Computed values

LDA run on ordered Cd0.25Zn0.75S0.5Se0.5 [P3m1], -1.2% isotropic strain within the (0001) plane finished: harmonic average of the effective mass of holes over crystal directions = 0.256 m_0
GGA-PBEsol run on Hf3C2 [P6_3/mmc] finished: E_form = -0.79 eV/atom
GGA-PBE run on WMoSi4 [Cmmm] (remark: doubtful) finished: density of states N(E) averaged over approximately EF ± 0.2 eV = 0.087 states/eV per atom
GGA-PBEsol run on Ru2RhPt [P3m1], under uniaxial strain of -1.2% in the [1-100] direction (remark: doubtful: the k-mesh, or the interpolation on it, may be too coarse) finished: density of states N(E) averaged over approximately EF ± 0.2 eV = 1.202 states/eV per atom
r²SCAN run on C15 CaIr2 [Fd-3m] finished: mean atomic volume = 17.9 A^3/atom
LDA run on ordered Ba0.75Sr0.25Te [Pm-3m], under uniaxial strain of +1% in the [110] direction finished: mean atomic volume = 39.4 A^3/atom
SevenNet-l3i5 (machine-learned potential) run on LiNiGa2 [Fm-3m] finished: E_form = -0.39 eV/atom
MACE-MPA-0 (machine-learned potential) run on KRbSn2O3 [R-3m] finished: mean atomic volume = 24.5 A^3/atom
MACE-MPA-0 (machine-learned potential) run on InAlO3 [R3c], -2% isotropic strain within the (0001) plane finished: ΔE vs. the undeformed cell = 11.94 meV/atom, ⟨σ∥⟩ (tension positive) = -9.263 GPa
GGA-PBE run on RuCoNiSi6 [P3m1] finished: length of lattice vector a = 3.860 angstrom, c-axis lattice parameter = 9.602 angstrom, density = 5.190 g/cm^3, mean NN distance = 2.338 angstrom, distance from ruthenium to the closest atom in its first coordination shell = 2.396 angstrom, longest Ru bond length in the first coordination shell = 2.514 angstrom
LDA run on ordered SnSSe0.5Te0.5 [P3m1], +2% isotropic strain within the (0001) plane finished: density of states N(E) averaged over approximately EF ± 0.2 eV = 0.245 states/eV per atom
MACE-MPA-0 (machine-learned potential) run on Pd3AgCuIn [P3m1] finished: elastic stiffness coefficient c11 = 192.3 GPa, elastic stiffness coefficient c12 = 100.1 GPa, elastic stiffness coefficient c13 = 72.50 GPa, elastic stiffness coefficient c33 = 219.0 GPa, elastic stiffness coefficient c44 = 21.62 GPa
PBE+D3(BJ) run on ordered WS1.5Se0.5 [Cm] finished: E_form = -0.86 eV/atom
PET-OMat-S (machine-learned potential) run on IrNiGeSi [Pmn2_1] finished: G_VRH = 70.35 GPa, VRH Young's modulus = 184.7 GPa
GGA-PBEsol run on Ta3VC4 [P2_1/m] finished: density of states N(E) averaged over approximately EF ± 0.4 eV = 0.381 states/eV per atom
GGA-PBEsol run on In2AlSbAs2 [P3m1], -0.8% isotropic strain within the (0001) plane finished: lowest zone-center optical phonon frequency (negative if imaginary) = 29.91 cm⁻¹
MACE-MPA-0+D3(BJ) (machine-learned potential) run on rock-salt RbBr [Fm-3m], -1.5% biaxial strain in the (110) plane finished: mean atomic volume = 39.7 A^3/atom [measured: unstrained RbBr (Fm-3m): volume = 40.65 Å³/atom (diffraction)]
GGA-PBEsol run on MgSb2 [I4/mmm] finished: mean atomic volume = 24.2 A^3/atom
GGA-PBEsol run on HfTiO4 [Pc] (remark: doubtful) finished: electron band mass = 2.90 m_0
LDA run on CdHg5Te6 [C2], +3% isotropic strain within the (001) plane (remark: doubtful: the gap is so narrow that the bands may be inverted) finished: harmonic average of the effective mass of holes over crystal directions = 0.545 m_0
revPBE run on LiBiO3 [R-3] finished: mean atomic volume = 13.7 A^3/atom
optB88-vdW run on TiO2-II [Pbcn], under uniaxial strain of -0.8% in the [001] direction finished: mean atomic volume = 10.4 A^3/atom [measured: unstrained TiO2 (P42/mnm): volume = 10.41 Å³/atom (diffraction)]
revTPSS run on ordered PbZr0.5Ti0.5O3 [P4mm] (remark: doubtful: it includes the strain energy of another functional's geometry) finished: ΔE relative to Pmm2 = -9.68 meV/atom
GGA-PBE run on La4Ni3O8 [I4/mmm], +1% isotropic strain within the (001) plane finished: strain component in the direction normal to (001) = -0.591 %